DFT results

We ran r2SCAN on hexagonal ordered Ga1.5Al0.5O3 (P63/mcm) and found that its mass density is 5.33 g/cm³, its formation energy with respect to competing phases is 285 meV/atom and its cohesive energy per atom is 5.02 eV atom⁻¹.

We ran r2SCAN on monoclinic FeGa2Ti6O6 (C2/m) and found that its mass density is 5.42 g/cm³, its formation energy with respect to competing phases is 140 meV/atom, its cohesive energy per atom is 5.85 eV atom⁻¹ and its total DOS at the Fermi energy is 0.26 per eV per atom.

When PON (P1) is calculated with r2SCAN, the volume per atom is 15.7 Å³/atom.

Measurements on Sr2O2(O2) (I4/mmm) find a volume of 13.76 Å³/atom (diffraction). When monoclinic Sr2O2(O2) (C2/m) is calculated with r2SCAN, the volume per atom is 17.0 Å³/atom.

When tetragonal Fe5Co3Ni2 (P4/mmm) is calculated with r2SCAN, the maximum atomic magnetic moment μ_max is 3.10 μ_B, the μ_0M_s is 2.25 T, the spin polarization ratio at the Fermi energy (absolute value) is 68 % and the energy of the lowest non-ferromagnetic order relative to the ferromagnetic state is 24 meV per magnetic atom.

When triclinic Mn3Si6O16 (P1) is calculated with r2SCAN+U+rVV10, the maximum atomic magnetic moment μ_max is 4.18 μ_B, the μ_0M_s is 0.00 T and the energy of the lowest non-ferromagnetic order relative to the ferromagnetic state is -41 meV per magnetic atom.

When W2Re10C7 (P-6m2) is calculated with r2SCAN, the volume per atom is 11.3 Å³/atom.

We ran r2SCAN on orthorhombic CeVSe3 (Cmcm) and found that its net spin moment is 0.60 Bohr magnetons per atom.